Computed values

Q: What does HSE06 give for Mn1 O3 Se1 [Pnma] (remark: not the ground state)?
A: The maximum spin magnetic moment on a single atom is 4.600 μB.
Experimentally, it has an ordered moment of 4.64 μB (for Mn, 2.6 K, neutron powder diffraction).

Q: What does PBEsol give for perovskite RbMnF$_{3}$ [Pm$\bar{3}$m] (remark: not the ground state)?
A: The maximum spin magnetic moment on a single atom is 4.463 μB, the Voigt–Reuss–Hill shear modulus is 39.70 GPa, the Hill-averaged Young's modulus is 103.2 GPa, the C$_{11}$ is 144.4 GPa, the C$_{12}$ is 56.68 GPa and the C$_{44}$ is 37.14 GPa.
In the lab, RbMnF3 (Pm-3m) shows a shear modulus of 34.1 GPa (cubic perovskite, 295 K, Hill average of single-crystal elastic constants, ultrasonic pulse), a C11 of 117 GPa (single crystal, 298 K, adiabatic), a C12 of 42.1 GPa (single crystal, 298 K, adiabatic) and a C44 of 30 GPa.

Q: What does rev-vdW-DF2+U give for Al2 F9 Fe1 [P$\bar{3}$m1]?
A: The maximum spin magnetic moment on a single atom is 4.458 μB.

Task: estimate the r2SCAN result for a 2D sheet of Br6 Cr1 V1.
Answer: maximum spin magnetic moment on a single atom 3.080 μB

Task: estimate the PBE result for Mg1 Ni1 O2 [R$\bar{3}$m].
Answer: maximum spin magnetic moment on a single atom 1.559 μB

Task: estimate the r2SCAN result for the (0 0 1) face of epsilon-FeSi [P2$_{1}$3] (slab thickness = 6.6 Å).
Answer: maximum spin magnetic moment on a single atom 2.555 μB

Task: estimate the PBE result for the (0 1 0) face of Co1 F4 Li1 [P2$_{1}$/c] (slab thickness = 7.2 Å) (remark: not the ground state).
Answer: maximum spin magnetic moment on a single atom 3.000 μB

Task: estimate the WC result for H2InCrO4 [Pm].
Answer: maximum spin magnetic moment on a single atom 2.803 μB

Q: What does r2SCAN give for niobium replacing tin (NbSn) in Ba2 O6 Sn1 Zr1 [Fm$\bar{3}$m] (1 out of 4) (remark: doubtful)?
A: The maximum spin magnetic moment on a single atom is 0.382 μB.

Task: estimate the PBE+D3(BJ) result for a sheet of CrMn2O6 [Cmce] (2 layers).
Answer: maximum spin magnetic moment on a single atom 2.808 μB

Task: estimate the r2SCAN result for a 2D sheet of Ga2 Ni1 S4 [P$\bar{3}$m1] (N = 2 layers) (remark: not the ground state).
Answer: maximum spin magnetic moment on a single atom 1.385 μB

Task: estimate the LDA result for Bi2 Mn1 Te4 [R$\bar{3}$m].
Answer: maximum spin magnetic moment on a single atom 4.589 μB
Experiment gives it an ordered moment of 4.04 μB (for Mn, 10 K, neutron powder diffraction).